DFT results

1. AlB3N4 (P-43m, no. 215): DFT-PBEsol volume 7.0 Å³ per atom
2. 15R-SiC, under 10 GPa pressure: GFN1-xTB (tight binding) volume 10.8 Å³ per atom [expt.: SiC (P3m1) at ambient pressure: volume = 10.34 Å³/atom (diffraction)]
3. Cs2Na2PoTe (Imma, no. 74): DFT-r2SCAN volume 42.0 Å³ per atom
4. RbMgTeI (P3m1, no. 156): PET-OMAD-S (machine-learned potential) volume 39.2 Å³ per atom
5. Al5P4As (Imm2, no. 44), under 8 GPa pressure: GFN1-xTB (tight binding) volume 19.6 Å³ per atom
6. Cu3VS2Te2 (Cmm2, no. 35): PET-MAD-S 1.6 (machine-learned potential) volume 22.5 Å³ per atom
7. Ti5TaAu2 (P-4m2): mBEEF volume 16.3 Å³ per atom
8. BeIn2SiN4 (I-42m, no. 121): DFT-PBEsol volume 11.6 Å³ per atom
9. ZrAuGa (F-43m), +1.5% uniaxial strain along [001]: SevenNet-l3i5 (machine-learned potential) volume 21.3 Å³ per atom
10. AuSn (Pm-3m, no. 221): DFT-PBEsol volume 21.1 Å³ per atom [expt.: AuSn (P63/mmc): volume = 22.35 Å³/atom (diffraction)]
11. MgZnO2 (P4/nmm, no. 129), under 4 GPa pressure: DFT-PBEsol volume 9.3 Å³ per atom
12. Sc3Ag2Zn (P4/mmm): MACE-MPA-0 (machine-learned potential) volume 19.9 Å³ per atom
13. MgAl2Ge2 (P-3m1): SevenNet-0 (machine-learned potential) volume 20.2 Å³ per atom
14. Hf4TaW3Si4 (I-42m, no. 121): DFT-HSE06 volume 17.0 Å³ per atom
15. InAl4SbAs4 (Imm2, no. 44), biaxially strained by +1% in the (001) plane: TM volume 25.0 Å³ per atom
16. PdZnF6 (R-3): DFT-r2SCAN volume 12.1 Å³ per atom [expt.: volume = 12.10 Å³/atom (diffraction)]
17. Rb2Li2TeSe (Imma): DFT (LDA) volume 27.2 Å³ per atom
18. CsKS2 (Imm2, no. 44): DFT-HSE06 volume 39.2 Å³ per atom
19. InAl5P3Sb3 (P3m1, no. 156): DFT-r2SCAN volume 25.6 Å³ per atom
20. Fe2Pd3Au (P4/mmm, no. 123): SevenNet-l3i5 (machine-learned potential) volume 15.0 Å³ per atom
21. Pt3TeSSe4 (Cm, no. 8): BEEF-vdW (remark: doubtful: it relaxed to a cell whose proportions differ from the given one's by over 8%) volume 24.6 Å³ per atom
22. Sr6Ag3AlSn2 (C2, no. 5), -1% strain applied along the [001] axis: DFT-HSE06 volume 33.5 Å³ per atom
23. AuZn4 (I4/mmm, no. 139): DFT-r2SCAN volume 15.0 Å³ per atom
24. RbZnSbI6 (P312, no. 149): DFT-r2SCAN volume 45.5 Å³ per atom
25. MoB2 (Pmmn, no. 59): DFT-r2SCAN volume 9.5 Å³ per atom [expt.: MoB2 (P6/mmm): volume = 8.36 Å³/atom (diffraction)]
26. CsKMg2Sb2 (P4mm, no. 99): mBEEF volume 35.4 Å³ per atom
27. LuTeH (P-6m2, no. 187): DFT-PBEsol volume 17.5 Å³ per atom
28. ScPt2Pd (P4/mmm, no. 123): PET-OMat-S (machine-learned potential) volume 16.1 Å³ per atom
29. Ti3Mo2 (R-3m, no. 166): LAK volume 17.0 Å³ per atom
30. Ag2GaAl2 (P-3m1, no. 164): DFT-r2SCAN volume 18.0 Å³ per atom
31. TaVPt2Al2 (P-4m2): MACE-MPA-0 (machine-learned potential) volume 17.8 Å³ per atom
32. NiPt2Pd (P4/mmm): r2SCAN+rVV10 volume 14.0 Å³ per atom